According to GFN1-xTB (tight binding), SnGe12Si3 (P3m1) (-1.5% biaxial strain in the (0001) plane) has a total energy per atom referenced to zero strain of 4.842 meV/atom and a mean in-plane stress (negative in compression) of -2.136 GPa.
At the LAK level, Cr2SiMoC4 (P3m1) shows a density of states within about 0.2 eV of the Fermi energy of 0.349 states/eV per atom, a spin polarization near E_F of 37.05 % and a largest local spin magnetic moment μ_spin of 2.324 μB.
At the MACE-MPA-0 (machine-learned potential) level, Y2AsN (P4/mmm) (at 5 GPa) shows a cell volume per atom of 19.2 Å³ per atom.
According to DFT (LDA), Sc2SSe2 (C2/m) has a calculated E_g of 0.27 eV.
According to DFT-PBEsol, LaRh2NiB (P4/mmm) has a cell volume per atom of 14.5 Å³ per atom.
At the HSEsol level, Hf4C2AsTe (P-6m2) shows a density of states within about 0.2 eV of the Fermi energy of 0.231 states/eV per atom.
At the BEEF-vdW level, tellurium dioxide (C2) (external pressure of 1.5 GPa) shows a calculated direct gap E_g,dir of 3.124 eV. Experiment gives TeO2 (alpha-TeO2 (paratellurite), P41212) at ambient pressure a smallest direct gap of 3.79 eV (powder, diffuse reflectance spectroscopy).
According to DFT-PBEsol, Mg2In (P-62m) has a cell volume per atom of 22.6 Å³ per atom.
At the DFT (LDA) level, Rb2NaP (P6_3/mmc) (under biaxial strain of -1.5% in the (0001) plane) shows a cell volume per atom of 30.4 Å³ per atom.
According to DFT-r2SCAN, Ba4Ge2SeS7 (P1) (remark: doubtful) has a harmonic mean of the directional hole effective masses of 0.599 m_e.
At the MACE-MPA-0 (machine-learned potential) level, Ga2Al2P3Sb (R3m) (+6.75% shear strain between [0001] and [1-100]) shows a lowest Γ-point phonon frequency excluding acoustic modes (imaginary reported as negative) of 47.99 cm-1.
At the DFT-HSE06 level, MgPb2SnSe4 (C2/m) (external pressure of 2 GPa) shows a cell volume per atom of 25.8 Å³ per atom.